PdNiSn2 (Pmn21, orthorhombic), (100) slab, 5.8 Å thick film / DFT-PBEsol / surface energy σ: 1.28 J/m^2
TiAl5 (P-62m) / EAM (force field) / alloy formation energy referenced to the P63/mmc phases of titanium and aluminum: -196.1 meV/atom
Zr5Al2C3 (C2/m), neutral C vacancy (site 2 of 2), 30-atom cell / r2SCAN+D3(BJ)-ATM / electronic DOS in a window of about ±0.4 eV centered on the Fermi energy: 0.377 states/eV per atom
CoCuGaAs (Pmn21, orthorhombic) / RPBE / theoretical VBM–CBM gap: 0.00 eV
PtNiSi2 (Pmn21), (100) surface, 3.5 Å film / DFT (LDA) / work function φ: 5.07 eV
Ta2VC3 (P-3m1), neutral V-on-Ta antisite, 24-atom cell / DFT-r2SCAN / avg. 1NN radial relaxation around the defect (+ outward, − inward): -0.032 angstrom / displacement d_max of the most displaced host atom: 0.138 angstrom
ZnIn2Te4 (I-42m, tetragonal) / PBE+D3(BJ) / orientationally averaged effective hole mass (harmonic average): 0.164 mₑ
Al2GaP2As (P3m1, trigonal), (11-20) slab, 5.9 Å thick film / PBEsol+D3(BJ) / electron affinity: 5.06 eV
NaZnAs (P4/nmm, tetragonal), neutral V_Zn defect, 24-site supercell, all Δμ = 0 relative to the elemental phases / DFT-r2SCAN (remark: doubtful) / formation energy: 1.40 eV
GaSb, (110) slab, 8.8 Å thick film / r2SCAN+D4 / surface energy σ: 0.66 J/m^2
KLaTi2O6 (I-42m) / DFT-r2SCAN / theoretical Eg (direct): 2.333 eV
Ga3Al3N5As (Cm), Zn substituting for Ga (site 3 of 3), 16.7% Zn / DFT-r2SCAN (remark: doubtful) / electronic DOS in a window of about ±0.4 eV centered on the Fermi energy: 0.022 states/eV per atom
CrOCl (Pmmn, orthorhombic), two-dimensional (2D) nanosheet, 1-layer-thick film / DFT-PBE / orientationally averaged effective hole mass (harmonic average): 0.732 mₑ / largest single-site spin moment (m_max): 3.057 μ_B
Ba3N (P63/mcm) / PBE+D4 / electronic DOS in a window of about ±0.4 eV centered on the Fermi energy: 0.875 states/eV per atom
VTaNbC3 (P3m1), neutral C interstitial, 24-atom cell / DFT-PBE / electronic DOS in a window of about ±0.4 eV centered on the Fermi energy: 0.357 states/eV per atom
rutile-type RhO2 / optB88-vdW / electronic DOS in a window of about ±0.2 eV centered on the Fermi energy: 0.663 states/eV per atom
Nb6C2N (P312, trigonal) / optB88-vdW / electronic DOS in a window of about ±0.4 eV centered on the Fermi energy: 0.433 states/eV per atom / ΔH_mix relative to Nb2N (P-31m) and Nb2C (P-31m): -10.79 meV/atom
WMo, (001) surface slab, approx. thickness: 9 Å, orientation: {110} (parent cubic basis) / DFT-PBE / a: 3.169 angstrom / lattice parameter b: 4.486 angstrom / average nearest-neighbor distance: 2.679 angstrom / thickness t measured between outermost atomic centres: 6.627 angstrom
TiCu2Al (P4mm, tetragonal), (110) slab, 4.1 Å thick film / DFT-r2SCAN / electronic DOS in a window of about ±0.2 eV centered on the Fermi energy: 0.714 states/eV per atom
PdCu3As2 (P-4m2), (001) surface, 17.7 Å film / PW91 (remark: doubtful: it includes the strain energy of another functional's geometry) / surface energy σ: 0.64 J/m^2
Co2ZrSi2 (I4/mmm), (100) surface, 7.4 Å film / vdW-DF-cx / work function φ: 4.34 eV
Pt, neutral V_Pt defect, 27-site supercell, all Δμ = 0 relative to the elemental phases / DFT (LDA) (remark: doubtful: it includes the strain energy of another functional's geometry) / formation energy: 1.31 eV [measured: Pt (Fm-3m): vacancy formation energy = 1.35 eV (by positron annihilation)]
GeSi5N8 (Pm), neutral N vacancy (site 4 of 8), 28-atom cell, from the pure elements / DFT-PBEsol (remark: doubtful) / formation energy: 3.46 eV
SrGa2 (P6/mmm, hexagonal), neutral V_Ga defect, 24 atoms per supercell / DFT-PBEsol / electronic DOS in a window of about ±0.4 eV centered on the Fermi energy: 0.487 states/eV per atom
Zn2SeTe (R3m, rhombohedral), (11-20) slab, 8.3 Å thick film / DFT-PBE (remark: doubtful: it includes the strain energy of another functional's geometry) / surface energy σ: 0.22 J/m^2
AlGa3Te2Se2, two-dimensional (2D) nanosheet / PET-OMAD-S (machine-learned potential) / mixing enthalpy ΔH_mix with respect to Al2TeSe and Ga2TeSe in the same 2D structure: 10.61 meV/atom
Co2PdNi2 (I4mm) / EAM (force field) / arithmetic mean of the Voigt and Reuss shear moduli: 60.87 GPa / VRH-averaged elastic modulus E: 162.9 GPa / elastic tensor component C11: 268.5 GPa / elastic tensor component C12: 91.67 GPa / elastic tensor component C13: 148.4 GPa / elastic tensor component C33: 197.8 GPa
rocksalt PbTe (Fm-3m, cubic), Sb_Te defect, 1 of 16 replaced / DFT-PBE / theoretical widest band gap in the vicinity of the Fermi level: 0.523 eV / theoretical E_gap (HOMO-LUMO): 0.000 eV [measured: undoped PbTe (cubic, Fm-3m): band gap = 0.31 eV (298 K)]
SrGe2 (P-3m1), (11-20) surface, 6.2 Å film / DFT-r2SCAN (remark: doubtful: the cell may not be fully relaxed) / separation of the film's two opposite outermost atomic planes: 4.525 angstrom
InAl3C3 (P-6m2, hexagonal), P_C defect (4-fold site), 1 of 12 replaced / DFT-PBEsol / a: 3.437 angstrom / lattice parameter c: 9.567 angstrom / ⟨d⟩ from the doped site to its 4 NNs: 2.329 angstrom / change in cell volume per atom: 3.412 %
TaMoS2Se2 (P-6m2, hexagonal), neutral V_Se defect, 24 atoms per supercell / PBE+D3(BJ) / avg. 1NN radial relaxation around the defect (+ outward, − inward): -0.099 angstrom / displacement d_max of the most displaced host atom: 0.132 angstrom
CoAuSi2 (Pmn21, orthorhombic), (100) slab, 10.5 Å thick film / DFT-PBE / electronic DOS in a window of about ±0.2 eV centered on the Fermi energy: 0.520 states/eV per atom